Computed values

compound	space group	system	method	remark	result	experiment
trigonal Co3Pd5Ni2	#156	uniaxial [11-20] strain of -1.5%	EAM (force field)	-	energy relative to the unstrained cell 1.583 meV/atom; uniaxial stress, positive in tension -2.636 GPa	-
orthorhombic K2MnPI	#46	biaxially strained by +3% in the (100) plane	DFT-PBE	not the ground state	net moment 1.00 μB/atom	-
orthorhombic molybdenum trioxide	#63	biaxially strained by -0.8% in the (010) plane	rev-vdW-DF2	-	lattice constant a 3.738 Å; lattice constant b 14.59 Å; lattice constant c 3.717 Å; density 4.716 g/cm³; mean distance to the nearest neighbour 1.797 Å; shortest distance from Mo to its first shell of neighbours 1.679 Å	unstrained MoO3 (Pnma): density 4.69 g/cm³ (298 K)
CuFeSe2	P3m1	+1.5% biaxial strain in the (0001) plane, other dimensions held	DFT-PBE	-	density of states within about 0.2 eV of the Fermi level 1.072 states/eV per atom; mean Fermi velocity 1.785 10⁵ m/s; spin polarisation near the Fermi level -39.42 %; largest spin moment on one atom 3.257 μB; energy relative to the unstrained cell 3.308 meV/atom; mean in-plane stress, positive in tension 1.550 GPa	-
orthorhombic Sb2V2P3Cl3	#25	under 2 GPa	DFT-PBEsol	-	longest distance from Sb to its first shell of neighbours 2.684 Å; change in volume -4.731 %	-
hexagonal gallium phosphide	#187	-	DFT-PBEsol	-	density of states within about 0.2 eV of the Fermi level 0.382 states/eV per atom; mean Fermi velocity 10.73 10⁵ m/s; energy relative to the wurtzite structure 438.8 meV/atom	-
monoclinic zinc metaphosphate	#15	-	DFT-PBE	-	lattice constant a 9.972 Å; lattice constant b 9.124 Å; lattice constant c 5.023 Å; density 3.438 g/cm³; mean distance to the nearest neighbour 1.584 Å; β of the conventional cell 109.3 °	a = 9.734, b = 8.889, c = 4.963 Å (diffraction structure determination, on the paper's own axes); ZnP2O6 (amorphous): density 2.88 g/cm³ (melt-quenched glass)
tetragonal LaNi2GaSi	#107	-	PET-OMat-S (machine-learned potential)	-	lowest optical phonon at the zone centre (negative if imaginary) 68.30 cm⁻¹	-
orthorhombic ZrNbAg2	#38	-	PET-OMat-S (machine-learned potential)	without LO-TO splitting	top optical phonon 184 cm-1	-
hexagonal ScPbPBr2	#187	-	HSEsol	-	computed smallest direct gap 1.659 eV	-
tetragonal HfAgSi2	#129	-	DFT-PBEsol	-	energy of formation -0.38 eV/atom	-
rhombohedral TiMoCSi	#160	-	TPSS	doubtful: it includes the strain energy of another functional's geometry	energy of formation -0.46 eV/atom	-